Compound & Symmetry & expt. & Theory & Remark & Result \\
\hline
Fe2Mn3O24P6Sb & P1, triclinic & - & r²SCAN+U shifted to the HSE06 gap & - & refractive index extrapolated to infinite wavelength 1.79; electronic contribution to the dielectric constant 3.20; index of refraction at 589 nm 1.88; birefringence in the long-wavelength limit 0.131; refractive-index anisotropy at 589 nm 0.226; optical absorption edge at 1 μm⁻¹ (direct transitions only) 2.30 eV \\
BaSr5Au6 & Cmmm & - & r2SCAN & - & volume-normalised absorption cross-section of a small spherical particle in water over 400–700 nm 35 μm²/μm³; volume-normalised absorption cross-section of a small spherical particle in water over 700–1350 nm 11 μm²/μm³ \\
Ca9Bi3N2 & P-3m1 & - & r²SCAN+rVV10 & - & orbital-resolved DOS at EF for Ca 3d (eV⁻¹ per Ca atom) 0.26; orbital-resolved DOS at EF for Bi 6s (eV⁻¹ per Bi atom) 0.019; orbital-resolved DOS at EF for Bi 6p (eV⁻¹ per Bi atom) 0.035; orbital-resolved DOS at EF for N 2p (eV⁻¹ per N atom) 0.014 \\
Pd4TaV & C2/m, monoclinic & - & r2SCAN & - & cell volume per atom 15.1 Å^3/atom \\
PtPBr2 & Cm & - & r²SCAN+rVV10 & - & cell volume per atom 23.4 Å^3/atom \\
C3H3CuN2 & P21/c, monoclinic & - & r²SCAN+rVV10 & - & C11 44.3 GPa; C12 16.2 GPa; C13 13.5 GPa; C22 21.4 GPa; C23 11.2 GPa; C33 14.0 GPa \\
BaPd3Zn9 & C2/m, monoclinic & - & r2SCAN & - & 5p-projected electron count per Ba site in the occupied bands 6.0; barium 5p band centre (filled states only, Fermi level at zero) -13.44 eV; 4d-projected electron count per Pd site in the occupied bands 9.6; palladium 4d band centre (filled states only, Fermi level at zero) -3.36 eV; 3d-projected electron count per Zn site in the occupied bands 10; zinc 3d band centre (filled states only, Fermi level at zero) -7.55 eV \\
InMgScZn & Pmmm, orthorhombic & - & r2SCAN & - & first-neighbor distance r(Mg–Zn) 2.98 Å; first-neighbor distance r(Sc–In) 2.98 Å \\
As4Ca2NiPt3 & P-4m2, tetragonal & - & r2SCAN & - & density of states at the Fermi level with spin-orbit coupling 0.52 per eV per atom \\
Ca2SrZn & P4mm, tetragonal & - & r2SCAN & - & cell volume per atom 36.0 Å^3/atom \\
Ta3NbS8 & R-3m & - & r²SCAN+rVV10 & - & interband ε2 at 3 eV 2.9; interband ε2 at 5 eV 6.3 \\
B5CdO10Sm & P21/c, monoclinic & - & HSE06 & 4f levels left out & calculated smallest direct band-gap energy Eg,dir 6.61 eV \\
IrZn11Zr & C2/m, monoclinic & - & r2SCAN & - & EFG Vzz (Zr) -3.64 ×10²¹ V/m²; quadrupole asymmetry parameter for zirconium 0.48; magnitude of the Zr quadrupole coupling constant 15.5 MHz; highest Zr NQR frequency 4.46 MHz \\
Br2IPbRb & P4/mbm, tetragonal & - & r²SCAN+rVV10 & - & cell volume per atom 40.3 Å^3/atom \\
BaPdGaSn & R3m & - & r2SCAN & - & average Bader volume per Ba atom 30.3 Å3; average Bader volume per Pd atom 24.4 Å3; average Bader volume per Ga atom 21.5 Å3; average Bader volume per Sn atom 31.5 Å3 \\
ZrRuGa & P-62m & - & r2SCAN & - & λ at the reflectance dip 440 nm; reflectivity at the bottom of the spectral dip 49 % \\
CuLa3Rh & P21/c, monoclinic & - & r2SCAN & - & average partial charge on lanthanum by Bader partitioning 1.04 e; average partial charge on rhodium by Bader partitioning -1.71 e; average partial charge on copper by Bader partitioning -1.40 e \\
Hf3NiSb7 & Pnma & - & r2SCAN & - & average Bader volume per Hf atom 15.4 Å3; average Bader volume per Ni atom 14.2 Å3; average Bader volume per Sb atom 26.8 Å3 \\
IrO3Sr & C2/c, monoclinic & - & r2SCAN & - & average partial charge on strontium by Bader partitioning 1.67 e; average partial charge on iridium by Bader partitioning 1.56 e; average partial charge on oxygen by Bader partitioning -1.08 e \\
Co2Ni8Rh & C2/m, monoclinic & - & r2SCAN & - & saturation magnetization 1.03 T; Fermi-level spin polarization -71 % \\
O9S2U & P-1, triclinic & - & r2SCAN & - & Pugh ratio (K/G) 1.85; longitudinal wave velocity 3.40 km/s; transverse speed of sound 1.91 km/s; average speed of sound 2.12 km/s; θ_Debye 260 K; κL,min 0.68 W m⁻¹ K⁻¹ \\
C6H10Cl2CuN14 & P21/c, monoclinic & - & r²SCAN+rVV10 & - & me* along c 3.8 m₀; electron effective mass along b 5.3 m₀ \\
Cl2Cs8O3 & C2/m, monoclinic & - & r²SCAN+rVV10 & - & 5p-projected electron count per Cs site in the occupied bands 5.9; occupied Cs 5p band center relative to the valence band maximum -8.64 eV; 2p-projected electron count per O site in the occupied bands 5.4; occupied O 2p band center relative to the valence band maximum -0.28 eV; 3p-projected electron count per Cl site in the occupied bands 5.8; occupied Cl 3p band center relative to the valence band maximum -3.55 eV \\
Y3Pt4In7 & C2/m & - & r2SCAN & - & average partial charge on yttrium by Bader partitioning 1.77 e; average partial charge on platinum by Bader partitioning -1.66 e; average partial charge on indium by Bader partitioning 0.19 e \\
Mg5Ag4Bi & P4/mmm & - & r2SCAN & - & real dielectric function ε1(633 nm) -26; imaginary part of the dielectric constant at a wavelength of 633 nm 17 \\
La3CO2 & P-3m1 & - & r2SCAN & - & volume-normalised absorption cross-section of a small spherical particle in water over 400–700 nm 14 μm²/μm³; volume-normalised absorption cross-section of a small spherical particle in water over 700–1350 nm 21 μm²/μm³ \\
BaMgPd2Ga2 & P-3m1 & - & r2SCAN & - & average partial charge on barium by Bader partitioning 1.25 e; average partial charge on magnesium by Bader partitioning 1.59 e; average partial charge on palladium by Bader partitioning -1.22 e; average partial charge on gallium by Bader partitioning -0.20 e \\
CMgNiRh2 & P4/mmm, tetragonal & - & r2SCAN & - & EFG Vzz (Mg) -0.62 ×10²¹ V/m²; quadrupole asymmetry parameter for magnesium 0.00; magnitude of the Mg quadrupole coupling constant 3.00 MHz; highest Mg NQR frequency 0.900 MHz; EFG Vzz (Ni) 5.79 ×10²¹ V/m²; quadrupole asymmetry parameter for nickel 0.00 \\
germanium selenide & I4/m, tetragonal & - & r²SCAN+rVV10 & - & first-neighbor distance r(Ge–Se) 2.53 Å \\
Au2BrIK4 & P2/m, monoclinic & - & r²SCAN+rVV10 & - & 4p-projected electron count per Br site in the occupied bands 5.8; occupied Br 4p band center relative to the valence band maximum -1.61 eV \\
FeSb2Tm6 & P-62m, hexagonal & volume = 25.32 Å³/atom (diffraction) & r²SCAN+rVV10 & - & cell volume per atom 25.4 Å^3/atom \\
GaKRb2Sb2 & Ibam, orthorhombic & - & r²SCAN+rVV10 & - & average partial charge on rubidium by Bader partitioning 0.74 e; average partial charge on potassium by Bader partitioning 0.71 e; average partial charge on gallium by Bader partitioning 0.28 e; average partial charge on antimony by Bader partitioning -1.23 e \\